{"formula": "MnPdSb", "sg": "I-4m2", "xc": "WC", "remark": "not the ground state; doubtful: it includes the strain energy of another functional's geometry", "ΔH_f [eV atom⁻¹]": -0.14}
{"formula": "NiCuAl2", "sg": "P4/mmm", "xc": "DFT (PBE)", "V/N [A^3/atom]": 12.7}
{"formula": "Ni11Co2Lu4B4", "sg": "Cmmm", "xc": "DFT (PBE)", "net spin moment [Bohr magnetons per atom]": 0.08}
{"formula": "MnPS3", "sg": "C2/m", "case": "-4.5% [100] uniaxial strain", "xc": "rev-vdW-DF2", "distance from phosphorus to the furthest atom in its first coordination sphere [angstrom]": 2.216, "average Poisson strain [%]": 1.001}
{"formula": "ScGa2AlN4", "sg": "Pm", "case": "+1% uniaxial strain along [010]", "xc": "DFT (PBE)", "distance from aluminum to the furthest atom in its first coordination sphere [angstrom]": 1.958, "average Poisson strain [%]": -0.267}
{"formula": "Hf4S5Te3", "sg": "Cm", "xc": "DFT (PBEsol)", "density ρ [g/cm³]": 6.999, "mean nearest-neighbour (NN) spacing [angstrom]": 2.606, "a-axis length [angstrom]": 12.76, "lattice constant b [angstrom]": 7.528, "c-axis length [angstrom]": 7.604, "lattice parameter β (conventional cell) [degrees]": 125.3}
{"formula": "SnCu3CdSiO8", "sg": "R3m", "case": "(0001)-plane biaxial strain: -2%", "xc": "DFT (PBEsol)", "max. atomic spin moment m_s [μ_B]": 0.598, "energy difference ΔE with respect to the unstrained lattice [meV per atom]": 5.060, "mean in-plane normal stress in the tension-positive convention [GPa]": -3.673}
{"formula": "AuSb4", "sg": "Ccce", "xc": "DFT (PBEsol)", "remark": "doubtful", "D(E) averaged from about 0.2 eV below to about 0.2 eV above E_F [states/eV per atom]": 0.437}
{"formula": "delta-SnAu", "xc": "DFT (PBEsol)", "D(E) averaged from about 0.2 eV below to about 0.2 eV above E_F [states/eV per atom]": 0.334, "average v_F [10⁵ m/s]": 11.32}
{"formula": "NaCl-type SnSe", "xc": "PET-OMat-S (machine-learned potential)", "bulk modulus B [GPa]": 46, "measured": "SnSe (alpha-SnSe, GeS type, orthorhombic Pnma): bulk modulus = 31.1 GPa (synchrotron powder XRD in DAC)"}
{"formula": "Hg2STe", "sg": "P3m1", "case": "(0001)-plane biaxial strain: +1%", "xc": "vdW-DF", "energy difference ΔE with respect to the unstrained lattice [meV per atom]": 1.198, "mean in-plane normal stress in the tension-positive convention [GPa]": 0.587}
{"formula": "V2NbSi6", "sg": "C222", "case": "P = 6 GPa", "xc": "DFT (PBEsol)", "distance from vanadium to the furthest atom in its first coordination sphere [angstrom]": 2.690, "ΔV/V_0 [%]": -3.010}